Computed values

When AlSb in F-43m is calculated with rev-vdW-DF2 (remark: without LO-TO splitting), the top optical phonon is 307 cm⁻¹. In the lab, it shows a highest zone-centre phonon of 319 cm⁻¹ (infrared reststrahlen reflectivity).

We ran AM05 on tenorite (CuO) (remark: without LO-TO splitting) and found that its top optical phonon is 539 cm⁻¹. When CuO (C2/c) is measured, the highest zone-centre phonon is 625 cm⁻¹ (monoclinic (tenorite), powder, 300 K, Raman spectroscopy).

We ran vdW-DF3-opt2 on WOCl4 in I4 (remark: without LO-TO splitting) and found that its top optical phonon is 768 cm⁻¹.

When beta-MnS is calculated with optB86b-vdW (remark: without LO-TO splitting), the top optical phonon is 296 cm⁻¹. In the lab, MnS (rock salt, Fm-3m) shows a highest zone-centre phonon of 185 cm⁻¹ (infrared reflectance).

When YAG (Y3Al5O12) is calculated with LAK (remark: without LO-TO splitting), the top optical phonon is 866 cm⁻¹. As measured, Y3Al5O12 (Ia-3d) has a highest zone-centre phonon of 857 cm⁻¹ (garnet, powder, 300 K, Raman spectroscopy).

We ran HSE06 on rock-salt KCl in Fm-3m (remark: without LO-TO splitting) and found that its top optical phonon is 131 cm⁻¹. Experiment gives KCl (Fm-3m) a highest zone-centre phonon of 145.4 cm⁻¹.

We ran r2SCAN+rVV10 on 3C-SiC in F-43m (remark: without LO-TO splitting) and found that its top optical phonon is 801 cm⁻¹. Measurements on it find a highest zone-centre phonon of 797.5 cm⁻¹ (3C (zinc blende), 292 K, FTIR reflectance).

We ran OFR2 on rutile MgF2 in P42/mnm (remark: without LO-TO splitting) and found that its top optical phonon is 517 cm⁻¹. As measured, MgF2 (P42/mnm) has a highest zone-centre phonon of 511.2 cm⁻¹ (rutile, single crystal, 300 K, Raman spectroscopy).